DFT results

* ordered PbHf0.5Ti0.5O3 (P4/mmm): DFT-PBEsol a-axis lattice constant 4.035 Å, c-axis length 7.985 Å, density 9.410 g cm⁻³, mean NN distance 2.137 Å, shortest center-to-vertex distance in the O coordination polyhedron 1.912 Å, longest O–X distance (X = first-shell neighbor) 2.080 Å
* MgZn2S2Se (P3m1): DFT-PBE a-axis lattice constant 3.966 Å, c-axis length 9.807 Å, density 3.707 g cm⁻³, mean NN distance 2.410 Å
* alpha-cristobalite SiO2 (P41212), at 4 GPa: DFT-PBEsol a-axis lattice constant 4.752 Å, c-axis length 6.447 Å, density 2.741 g cm⁻³, mean NN distance 1.620 Å, shortest center-to-vertex distance in the O coordination polyhedron 1.620 Å, longest O–X distance (X = first-shell neighbor) 1.624 Å [experiment: SiO2 (cristobalite, P41212) at ambient pressure: density = 2.26 g/cm³ (X-ray density, phase in fly ash sintered at 1200 C, X-ray diffraction); SiO2 (low cristobalite, P41212) at ambient pressure: a = 4.973, c = 6.927 Å (from used silica brick, X-ray diffraction)]
* NaZn2BO3F2 (R32), P = 5 GPa: DFT (r2SCAN) a-axis lattice constant 4.789 Å, c-axis length 15.38 Å, density 4.088 g cm⁻³, mean NN distance 1.746 Å, minimum pair distance r_min around Zn sites 1.863 Å
* ordered Na0.25Li1.75O (Cm): DFT-PBEsol a-axis lattice constant 11.35 Å, unit cell dimension b 3.298 Å, c-axis length 5.797 Å, density 2.110 g cm⁻³, mean NN distance 1.946 Å, lattice parameter β (conventional cell) 100.3 deg
* Fe6HgSi4 (R-3m): DFT-PBE a-axis lattice constant 4.977 Å, c-axis length 19.35 Å
* SrNi2As2 (I4/mmm), ε_biax = +2% in the (001) plane: DFT-PBE a-axis lattice constant 4.238 Å, c-axis length 10.25 Å, density 6.402 g cm⁻³, mean NN distance 2.582 Å, shortest center-to-vertex distance in the Sr coordination polyhedron 3.325 Å, longest Sr–X distance (X = first-shell neighbor) 4.238 Å [experiment: unstrained SrNi2As2 (ThCr2Si2-type tetragonal, I4/mmm): a = 4.137, c = 10.188 Å (single crystal, 124 K, single-crystal x-ray diffraction)]
* TiWO5 (Pmn21), -0.5% biaxial strain in the (001) plane: DFT-PBEsol a-axis lattice constant 3.773 Å, unit cell dimension b 3.832 Å, c-axis length 12.61 Å, density 5.678 g cm⁻³, mean NN distance 1.814 Å, shortest center-to-vertex distance in the O coordination polyhedron 1.709 Å
* W2NCl8 (P-1), +1% biaxial strain in the (001) plane: rev-vdW-DF2 a-axis lattice constant 6.285 Å, unit cell dimension b 6.346 Å, c-axis length 6.946 Å, density 4.068 g cm⁻³, mean NN distance 2.192 Å, shortest center-to-vertex distance in the Cl coordination polyhedron 2.273 Å
* ordered Ga0.8Al0.2P (Imm2), ε_biax = -0.5% in the (010) plane: DFT-PBE a-axis lattice constant 3.875 Å, unit cell dimension b 19.52 Å, c-axis length 5.476 Å, density 3.696 g cm⁻³, mean NN distance 2.375 Å, shortest center-to-vertex distance in the Al coordination polyhedron 2.371 Å
* Pt2NCl (P-4m2), ε_biax = +1.6% in the (001) plane: DFT-PBEsol a-axis lattice constant 3.086 Å, c-axis length 6.402 Å, density 11.97 g cm⁻³, mean NN distance 2.123 Å, shortest center-to-vertex distance in the N coordination polyhedron 2.013 Å, longest N–X distance (X = first-shell neighbor) 2.013 Å
* Ga4TeSe2S (P3m1), -3.6% biaxial strain in the (0001) plane: PBE+D3(BJ) a-axis lattice constant 3.676 Å, c-axis length 16.24 Å, density 5.213 g cm⁻³, mean NN distance 2.440 Å, shortest center-to-vertex distance in the S coordination polyhedron 2.369 Å, longest S–X distance (X = first-shell neighbor) 2.369 Å